AlB2N3 (Cm), +2.4% shear strain between [010] and [100]; HSE06@PBE; calculated smallest direct gap: 4.608 eV
Au (Im-3m); revPBE; density of states within about 0.2 eV of the Fermi level: 0.298 states/eV per atom; mean Fermi velocity: 13.58 10⁵ m/s; elastic constant C11: 115.3 GPa; elastic constant C12: 124.4 GPa; elastic constant C44: 48.91 GPa
Cs₂ZrBr₃I₃ (R3m), +3% biaxial strain in the (0001) plane; PBEsol (remark: doubtful); mean electron mass: 1.35 m_e
Sr₂TiRuO₆ (P4/mmm), +1.5% biaxial strain in the (001) plane; PBE; density of states within about 0.2 eV of the Fermi level: 0.360 states/eV per atom; energy relative to the unstrained cell: 5.489 meV/atom; mean in-plane stress, positive in tension: 4.935 GPa
AuCuSn₈ (C222), +1.5% shear strain between [100] and [001]; SCAN; calculated band gap: 0.0 eV
BiSbSe3, sheet, +1.5% biaxial strain in its plane; PBEsol; mean distance to the nearest neighbour: 2.860 Å; height between the outermost atoms: 6.808 Å; shortest distance from Bi to its first shell of neighbours: 2.849 Å; longest distance from Bi to its first shell of neighbours: 3.059 Å
cubic NaTaO3 (Pm-3m), +3% biaxial strain in the (001) plane, other dimensions held; r2SCAN (remark: doubtful); hole mass (harmonic mean over directions): 1.678 m_e
hexagonal close-packed Re; r2SCAN; mean Fermi velocity: 5.715 10⁵ m/s; melting point: 2805 K; vs measured: melting point = 3459 K (CRC Handbook value)